{"formula": "trigonal YScAlN3", "sg": "P3m1, trigonal", "case": "+2.4% uniaxial strain along [1-100], other dimensions held", "xc": "HSE06", "theoretical direct band gap [eV]": 2.682}
{"formula": "orthorhombic In3SbSe2", "sg": "Immm, orthorhombic", "case": "at 0.5 GPa", "xc": "HSE12s", "DOS near EF (about ±0.2 eV) [states/eV per atom]": 0.236}
{"formula": "SrIn2P2", "sg": "R-3m", "xc": "OFR2", "formation energy [eV/atom]": -0.72}
{"formula": "W2TiMoTe8", "sg": "P-6m2", "case": "+1.5% uniaxial strain along [11-20]", "xc": "r2SCAN+rVV10", "lowest zone-centre optic mode frequency (negative when imaginary) [cm-1]": 13.80}
{"formula": "tetragonal ordered AlP0.25As0.75", "sg": "P-4m2, tetragonal", "xc": "PET-OMat-S (machine-learned potential)", "atomic volume [Å^3/atom]": 22.8}
{"formula": "Rh4TiAl5", "sg": "P4/mmm", "case": "on the lattice of Rh4CuAl5", "xc": "r2SCAN", "DOS near EF (about ±0.2 eV) [states/eV per atom]": 0.278}
{"formula": "tetragonal BeSnGe2P4", "sg": "I-4, tetragonal", "xc": "MS0", "DOS near EF (about ±0.2 eV) [states/eV per atom]": 0.469}
{"formula": "tetragonal ZnGeN2", "sg": "I-42d, tetragonal", "case": "+1% biaxial strain in the (001) plane, other dimensions held", "xc": "LDA", "E_strain [meV per atom]": 2.896, "average in-plane normal stress (+ tensile, − compressive) [GPa]": 4.061}
{"formula": "tetragonal Sr2LaNi", "sg": "P4mm, tetragonal", "xc": "HISS", "theoretical band gap [eV]": 0.00}
{"formula": "rhombohedral ordered ZnS0.25Te0.75", "sg": "R3m, rhombohedral", "xc": "BLYP", "theoretical band gap [eV]": 0.45}
{"formula": "rhombohedral ScInSb2Se6", "sg": "R3m, rhombohedral", "xc": "HSE06", "theoretical direct band gap [eV]": 0.894}
{"formula": "hexagonal MnIn", "sg": "P6/mmm, hexagonal", "case": "-2% uniaxial strain along [11-20]", "xc": "MS1", "net magnetic moment μ [Bohr magnetons per atom]": 1.83}
{"formula": "monoclinic PtCd3", "sg": "C2/m, monoclinic", "xc": "PBEsol", "formation energy [eV/atom]": -0.15}
{"formula": "CsNaAg2Se2", "sg": "P-3m1", "xc": "LDA", "theoretical band gap [eV]": 0.00}
{"formula": "tetragonal RuO2", "sg": "P42/mnm, tetragonal", "xc": "revTPSS", "atomic volume [Å^3/atom]": 10.5, "experiment": "volume 10.45 Å³/atom (diffraction)"}
{"formula": "InB3As2Sb2", "sg": "R3m", "xc": "r2SCAN", "lowest zone-centre optic mode frequency (negative when imaginary) [cm-1]": 45.49}
{"formula": "hexagonal YTaN2", "sg": "P63/mmc, hexagonal", "xc": "PBEsol", "lowest zone-centre optic mode frequency (negative when imaginary) [cm-1]": 99.04}
{"formula": "tetragonal ordered In0.4Ga0.6Sb", "sg": "I-4m2, tetragonal", "xc": "PBEsol", "GH [GPa]": 25.18, "E_VRH [GPa]": 64.17, "elastic stiffness constant C11 [GPa]": 84.48, "elastic stiffness constant C12 [GPa]": 21.57, "elastic stiffness constant C13 [GPa]": 35.69, "elastic stiffness constant C33 [GPa]": 71.52}
{"formula": "tetragonal CaPd3B", "sg": "P4mm, tetragonal", "xc": "r2SCAN+SOC", "DOS near EF (about ±0.2 eV) [states/eV per atom]": 0.341}
{"formula": "cubic ScPdNi4", "sg": "F-43m, cubic", "case": "-1.5% uniaxial strain along [110]", "xc": "HSE06", "DOS near EF (about ±0.2 eV) [states/eV per atom]": 0.745, "E_strain [meV per atom]": 1.736, "longitudinal stress in uniaxial tension (+) or compression (−) [GPa]": -3.144}
{"formula": "trigonal ZrSn2S2Se4", "sg": "P3m1, trigonal", "xc": "rVV10", "bulk modulus B [GPa]": 35}
{"formula": "Mg2LaZn4", "sg": "I4/mmm", "xc": "r2SCAN+rVV10+SOC", "atomic volume [Å^3/atom]": 19.1}
{"formula": "rhombohedral ordered Ga0.4Sc0.6N", "sg": "R3m, rhombohedral", "xc": "MACE-MPA-0 (machine-learned potential)", "atomic volume [Å^3/atom]": 13.5}
{"formula": "trigonal ordered KSe0.25S0.75", "sg": "P3m1, trigonal", "xc": "AM05", "atomic volume [Å^3/atom]": 31.6}